Calculations on ZnHg2S2Se (space group C2) with PET-OMAD-S (machine-learned potential) yield a shear modulus (Hill average) of 14.02 GPa, a Young's modulus (Hill average) of 36.12 GPa, a Poisson's ratio (Hill average) of 0.288, a longitudinal speed of sound in a polycrystal of 2.494 km/s, a transverse speed of sound in a polycrystal of 1.360 km/s and an elastic Debye temperature of 160.5 K.
Calculations on Cd4ZnSeTe4 (space group R3m) with Stillinger-Weber (force field) yield a shear modulus (Hill average) of 21.68 GPa, a Young's modulus (Hill average) of 56.38 GPa, an elastic constant C11 of 80.63 GPa, an elastic constant C12 of 33.38 GPa, an elastic constant C13 of 29.30 GPa and an elastic constant C33 of 78.34 GPa.
With PET-MAD-S 1.6+D3(BJ) (machine-learned potential), we obtain for Li2InGaS4 (space group I-42m) a shear modulus (Hill average) of 22.10 GPa, a Young's modulus (Hill average) of 57.53 GPa, an elastic constant C11 of 69.82 GPa, an elastic constant C12 of 49.76 GPa, an elastic constant C13 of 34.79 GPa and an elastic constant C33 of 61.96 GPa.
Calculations on Mg3Cd3Se2Te4 (space group P3m1) with DFT-PBEsol yield a shear modulus (Hill average) of 13.40 GPa, a Young's modulus (Hill average) of 36.26 GPa, an elastic constant C11 of 61.10 GPa, an elastic constant C12 of 34.52 GPa and an elastic constant C13 of 28.73 GPa.
With PET-OMat-S (machine-learned potential), we obtain for Mg2CoAl (space group P63/mmc) a shear modulus (Hill average) of 35.02 GPa, a Young's modulus (Hill average) of 90.31 GPa, an elastic constant C11 of 128.8 GPa, an elastic constant C12 of 67.76 GPa, an elastic constant C13 of 51.84 GPa and an elastic constant C33 of 76.14 GPa.
With SevenNet-l3i5 (machine-learned potential), we obtain for La2Mn3ZnSi4 (space group P-4m2) a shear modulus (Hill average) of 46.29 GPa, a Young's modulus (Hill average) of 118.7 GPa, an elastic constant C11 of 159.4 GPa, an elastic constant C12 of 65.34 GPa, an elastic constant C13 of 67.27 GPa and an elastic constant C33 of 111.2 GPa.
With SevenNet-0 (machine-learned potential), we obtain for Tl2Cu2SnSe4 (space group C2/m) a shear modulus (Hill average) of 6.85 GPa, a Young's modulus (Hill average) of 18.68 GPa, a Poisson's ratio (Hill average) of 0.364, a longitudinal speed of sound in a polycrystal of 2.107 km/s, a transverse speed of sound in a polycrystal of 0.974 km/s and an elastic Debye temperature of 112.0 K.
With DFT-r2SCAN, we obtain for B2Al2NP3 (space group P3m1) a shear modulus (Hill average) of 93.15 GPa, a Young's modulus (Hill average) of 227.5 GPa, an elastic constant C11 of 267.3 GPa, an elastic constant C12 of 58.64 GPa, an elastic constant C13 of 51.54 GPa and an elastic constant C33 of 378.4 GPa.
Calculations on InB4N5 (space group I-4) with SevenNet-l3i5 (machine-learned potential) yield a shear modulus (Hill average) of 144.2 GPa, a Young's modulus (Hill average) of 364.1 GPa, an elastic constant C11 of 430.9 GPa, an elastic constant C12 of 125.3 GPa, an elastic constant C13 of 193.1 GPa and an elastic constant C33 of 423.5 GPa.
With SevenNet-l3i5 (machine-learned potential), we obtain for BaPd2Zn (space group Pmmn) a shear modulus (Hill average) of 16.22 GPa, a Young's modulus (Hill average) of 43.13 GPa, a Poisson's ratio (Hill average) of 0.329, a longitudinal speed of sound in a polycrystal of 2.998 km/s, a transverse speed of sound in a polycrystal of 1.513 km/s and an elastic Debye temperature of 174.3 K.
With DFT-PBEsol, we obtain for K2AgAuS2 (space group P-6m2) (remark: doubtful: the cell is unstable against strain in DFT) a shear modulus (Hill average) of 14.13 GPa, a Young's modulus (Hill average) of 37.93 GPa, an elastic constant C11 of 89.76 GPa, an elastic constant C12 of 71.61 GPa, an elastic constant C13 of 14.81 GPa and an elastic constant C33 of 40.38 GPa.
With SevenNet-0 (machine-learned potential), we obtain for Mg2LuSbO6 (space group R3) (lattice parameters set to Mg2ScSbO6 values) a shear modulus (Hill average) of 78.79 GPa, a Young's modulus (Hill average) of 205.2 GPa, an elastic constant C11 of 285.2 GPa, an elastic constant C12 of 134.2 GPa, an elastic constant C13 of 118.3 GPa and an elastic constant C33 of 247.2 GPa.
Calculations on Nb3VCr2Co2 (space group Cmmm) with PET-OMat-S (machine-learned potential) yield a shear modulus (Hill average) of 47.56 GPa, a Young's modulus (Hill average) of 132.2 GPa, a highest zone-centre vibration of the computed cell of 293.8 cm⁻¹, an energy relative to the I4mm order of -16.51 meV/atom, a Poisson's ratio (Hill average) of 0.390 and a longitudinal speed of sound in a polycrystal of 5.673 km/s.
Calculations on In3Ga4N6As (space group Cm) with PET-OMat-S (machine-learned potential) yield a shear modulus (Hill average) of 63.75 GPa, a Young's modulus (Hill average) of 162.3 GPa, a Poisson's ratio (Hill average) of 0.273, a Vickers hardness (empirical estimate) of 9.627 GPa, a longitudinal speed of sound in a polycrystal of 5.734 km/s and a transverse speed of sound in a polycrystal of 3.204 km/s.
With MACE-MPA-0 (machine-learned potential), we obtain for HfMnSb (space group P4/nmm) a shear modulus (Hill average) of 18.25 GPa, a Young's modulus (Hill average) of 51.14 GPa, an elastic constant C11 of 125.4 GPa, an elastic constant C12 of 37.59 GPa, an elastic constant C13 of 82.42 GPa and an elastic constant C33 of 159.9 GPa.
With DFT-r2SCAN, we obtain for IrSbTe (space group Pmn2_1) (lattice parameters set to IrAsTe values) a shear modulus (Hill average) of 90.71 GPa, a Young's modulus (Hill average) of 239.1 GPa, a Poisson's ratio (Hill average) of 0.318, a longitudinal speed of sound in a polycrystal of 5.361 km/s and a transverse speed of sound in a polycrystal of 2.770 km/s.
With SevenNet-0+D3(BJ) (machine-learned potential), we obtain for yttrium tantalate (space group P2_1) a shear modulus (Hill average) of 75.97 GPa, a Young's modulus (Hill average) of 196.6 GPa, a Poisson's ratio (Hill average) of 0.294, a longitudinal speed of sound in a polycrystal of 5.815 km/s, a transverse speed of sound in a polycrystal of 3.141 km/s and an elastic Debye temperature of 455.9 K. In experiments on YTaO4 (P2/c), the Young's modulus is 182 GPa (film, nanoindentation).
Calculations on Ag4Ge (space group P4/nbm) with PET-OMAD-S (machine-learned potential) yield a shear modulus (Hill average) of 15.22 GPa, a Young's modulus (Hill average) of 43.39 GPa, an elastic constant C11 of 107.3 GPa, an elastic constant C12 of 90.32 GPa, an elastic constant C13 of 92.82 GPa and an elastic constant C33 of 106.8 GPa.
Calculations on Ge4Sn2STe5 (space group P3m1) with MACE-MPA-0 (machine-learned potential) yield a shear modulus (Hill average) of 12.66 GPa, a Young's modulus (Hill average) of 33.13 GPa, an elastic constant C11 of 65.20 GPa, an elastic constant C12 of 20.91 GPa, an elastic constant C13 of 20.99 GPa and an elastic constant C33 of 27.55 GPa.
With PET-OMat-S (machine-learned potential), we obtain for Mo3RuIrPt (space group Amm2) a shear modulus (Hill average) of 109.7 GPa, a Young's modulus (Hill average) of 288.3 GPa, a Poisson's ratio (Hill average) of 0.314, a longitudinal speed of sound in a polycrystal of 5.321 km/s, a transverse speed of sound in a polycrystal of 2.773 km/s and an elastic Debye temperature of 374.1 K.
Calculations on fcc cobalt with PET-OMat-S (machine-learned potential) yield a shear modulus (Hill average) of 97.31 GPa, a Young's modulus (Hill average) of 244.9 GPa, an elastic constant C11 of 240.7 GPa, an elastic constant C12 of 132.7 GPa, an elastic constant C44 of 144.3 GPa and a Poisson's ratio (Hill average) of 0.258. Experimentally, Co (Fm-3m) has a Young's modulus of 199.7 GPa (β (fcc), 298 K), a C11 of 225 GPa (298 K), a C12 of 160 GPa (298 K), a C44 of 92 GPa (298 K) and a Poisson's ratio of 0.337 (β (fcc), 298 K). Experimentally, Co (P63/mmc) has a shear modulus of 79.3 GPa.
With PET-OMat-S+D3(BJ) (machine-learned potential), we obtain for TiSn2S3Se3 (space group R3) a shear modulus (Hill average) of 18.45 GPa, a Young's modulus (Hill average) of 47.41 GPa, an elastic constant C11 of 105.4 GPa, an elastic constant C12 of 39.11 GPa, an elastic constant C13 of 18.39 GPa and an elastic constant C33 of 32.49 GPa.
Calculations on AgMn2SbTe4 (space group I-42m) with SevenNet-l3i5 (machine-learned potential) (remark: not the ground state) yield a shear modulus (Hill average) of 5.94 GPa, a Young's modulus (Hill average) of 16.79 GPa, an elastic constant C11 of 37.62 GPa, an elastic constant C12 of 26.45 GPa, an elastic constant C13 of 29.60 GPa and an elastic constant C33 of 42.02 GPa.
With MACE-MPA-0 (machine-learned potential), we obtain for CaTiN2 (space group I-42d) (remark: doubtful: the cell is unstable against strain in DFT) a shear modulus (Hill average) of 30.79 GPa, a Young's modulus (Hill average) of 83.37 GPa, an elastic constant C11 of 206.3 GPa, an elastic constant C12 of 79.34 GPa, an elastic constant C13 of 94.20 GPa and an elastic constant C33 of 80.89 GPa.
With PET-OMAD-S (machine-learned potential), we obtain for Cd2SnSe3S (space group Cc) a shear modulus (Hill average) of 11.88 GPa, a Young's modulus (Hill average) of 30.84 GPa, a highest zone-centre vibration of the computed cell of 326.2 cm⁻¹, an energy relative to the P1 order of 67.92 meV/atom, a Poisson's ratio (Hill average) of 0.298 and a longitudinal speed of sound in a polycrystal of 2.795 km/s.
With GFN1-xTB (tight binding), we obtain for HfTi3S8 (space group C2/m) a shear modulus (Hill average) of 47.06 GPa, a Young's modulus (Hill average) of 110.4 GPa, a Poisson's ratio (Hill average) of 0.173, a longitudinal speed of sound in a polycrystal of 5.240 km/s, a transverse speed of sound in a polycrystal of 3.296 km/s and an elastic Debye temperature of 408.6 K.
Calculations on Al2PSb (space group P3m1) with PET-MAD-S 1.6 (machine-learned potential) yield a shear modulus (Hill average) of 34.04 GPa, a Young's modulus (Hill average) of 86.66 GPa, an elastic constant C11 of 108.5 GPa, an elastic constant C12 of 43.11 GPa, an elastic constant C13 of 32.79 GPa and an elastic constant C33 of 139.1 GPa.
With PET-OMat-S (machine-learned potential), we obtain for MgHg4SSe4 (space group R3m) a shear modulus (Hill average) of 14.68 GPa, a Young's modulus (Hill average) of 39.54 GPa, an elastic constant C11 of 68.15 GPa, an elastic constant C12 of 33.31 GPa, an elastic constant C13 of 28.19 GPa and an elastic constant C33 of 71.21 GPa.
With DFT-r2SCAN, we obtain for Ca4HgPb2 (space group R-3m) a shear modulus (Hill average) of 24.51 GPa, a Young's modulus (Hill average) of 59.42 GPa, an elastic constant C11 of 67.49 GPa, an elastic constant C12 of 18.20 GPa, an elastic constant C13 of 18.12 GPa and an elastic constant C33 of 65.84 GPa.
Calculations on TiCo4Al3 (space group I4/mmm) with PET-OMat-S (machine-learned potential) yield a shear modulus (Hill average) of 76.76 GPa, a Young's modulus (Hill average) of 201.3 GPa, an elastic constant C11 of 316.4 GPa, an elastic constant C12 of 64.00 GPa, an elastic constant C13 of 149.4 GPa and an elastic constant C33 of 238.5 GPa.
Calculations on PbBi2O6 (space group P-31m) with PET-OMat-S (machine-learned potential) yield a shear modulus (Hill average) of 33.77 GPa, a Young's modulus (Hill average) of 87.86 GPa, an elastic constant C11 of 162.4 GPa, an elastic constant C12 of 84.82 GPa, an elastic constant C13 of 45.01 GPa and an elastic constant C33 of 70.70 GPa.
Calculations on Cd4SeSPo2 (space group Aem2) with PET-MAD-S 1.6 (machine-learned potential) yield a shear modulus (Hill average) of 13.48 GPa, a Young's modulus (Hill average) of 36.60 GPa, a highest zone-centre vibration of the computed cell of 251.3 cm⁻¹, an energy relative to the I-4 order of 0.716 meV/atom, a Poisson's ratio (Hill average) of 0.358 and a longitudinal speed of sound in a polycrystal of 3.103 km/s.